Within HSE03, wurtzite BP is found to have a computed band gap of 1.53 eV. Experiment gives BP (F-43m) a band gap of 2.0 eV (298 K).
Within DFT (r2SCAN), Ca3P2O8 in C2/m (remark: without LO-TO splitting) is found to have a highest zone-center phonon frequency of 1097 cm-1. When Ca3P2O8 (R-3m) is measured, the highest zone-centre phonon is 1095 cm⁻¹ (powder, Raman).
Zr2InN in R-3m was studied in r2SCAN+SOC, where its volume equals 17.5 Å³/atom.
Within optB86b-vdW, NbPt2 in Immm is found to have a volume of 15.9 Å³/atom. When it is measured, the volume is 15.60 Å³/atom (diffraction).
Within DFT-PBEsol, In2Al3P5 in I-4m2 (at 3 GPa) is found to have a volume of 21.5 Å³/atom.
Within DFT (r2SCAN), Zr2ReRh in P4/mmm (using the Zr2FeRh cell parameters) (remark: doubtful) is found to have a mean Fermi velocity of 4.926 10⁵ m/s.
Within r2SCAN+D4, BaLuO6Br in P312 is found to have a mean electron effective mass of 0.66 m_e.
CaPb2SnTe4 in P2/m was studied in optPBE-vdW, where its volume equals 34.8 Å³/atom.
Al2PSb in R3m was studied in hybrid DFT (HSE06), where its computed band gap equals 1.07 eV.
Within DFT-PBEsol, Sc3N2 in P-3m1 (biaxially strained by +1.5% in the (0001) plane) is found to have a volume of 14.1 Å³/atom.
Pt2CdB in P-3m1 was studied in DFT (LDA), where its density of states within about 0.2 eV of the Fermi level equals 0.200 states/eV per atom and its mean Fermi velocity equals 7.620 10⁵ m/s.
Within hybrid DFT (HSE06), TaMo6 in R-3m is found to have a computed band gap of 0.00 eV.
Mg2NF in I41/amd (+2% biaxial strain in the (110) plane, other dimensions held) was studied in PET-OMat-S (machine-learned potential), where its energy relative to the unstrained cell equals 7.012 meV/atom and its mean in-plane stress, positive in tension equals 4.767 GPa.
Ba2LaRuO6 in P-1 (at 4 GPa) was studied in PBEsol+DMFT (remark: not the ground state), where its largest lasting moment of a d shell in the paramagnet equals 2.369 μB and its largest instantaneous moment of a d shell equals 2.683 μB.
Within DFT-PBEsol, MgZn2S3 in P3m1 is found to have a computed band gap of 2.26 eV.
Within DFT (r2SCAN), Li2MgZnN2 in R3m (+1.5% shear strain between [11-20] and [1-100]) is found to have a computed smallest direct gap of 1.857 eV.